Simulation summary

At the r2SCAN level, Ti₄NbN₄ (I4/m) shows a phonon-limited resistivity at 300 K of 38.8 μΩ cm.

According to r2SCAN, MgNiGe (Pnma) has a phonon-limited resistivity at 300 K of 17.9 μΩ cm.

At the PBEsol level, Sc₄TiN₅ (C2/m) shows a phonon-limited resistivity at 300 K of 16.1 μΩ cm.

According to PBEsol, DyAl (Pm-3m) has a phonon-limited resistivity at 300 K of 22.0 μΩ cm.

At the r2SCAN level, Sc₃IrAl₃Ge₂ (P-62m) shows a phonon-limited resistivity at 300 K of 42.0 μΩ cm.

According to r2SCAN, Zr3ON (R-3) has a phonon-limited resistivity at 300 K of 79.0 μΩ cm.

At the r2SCAN level, Tb2PdSb4 (P-4m2) shows a phonon-limited resistivity at 300 K of 35.0 μΩ cm.

According to r2SCAN, ScIrSi (Pnma) has a phonon-limited resistivity at 300 K of 74.9 μΩ cm.

According to r2SCAN, ScNi₂Si₂ (I4/mmm) has a phonon-limited resistivity at 300 K of 16.0 μΩ cm.

According to r2SCAN, Ca₂Cu₇Al₃ (P2/m) has a phonon-limited resistivity at 300 K of 11.6 μΩ cm.

At the PBEsol level, La₄As₃S (Cmmm) shows a phonon-limited resistivity at 300 K of 24.6 μΩ cm.

At the r2SCAN level, Ti3GeC2 (P63/mmc) shows a phonon-limited resistivity at 300 K of 16.9 μΩ cm. Measurements on it find a resistivity of 26 μΩ cm (295 K).

According to r2SCAN, YAg (Pm-3m) has a phonon-limited resistivity at 300 K of 18.2 μΩ cm.

At the PBEsol level, Ti₃GaN (Cmcm) shows a phonon-limited resistivity at 300 K of 27.9 μΩ cm.

According to PBEsol, HgPb4 (R-3m) has a phonon-limited resistivity at 300 K of 21.5 μΩ cm.

At the r2SCAN level, Y₃PtAl₃Ge₂ (P-62m) shows a phonon-limited resistivity at 300 K of 77.2 μΩ cm.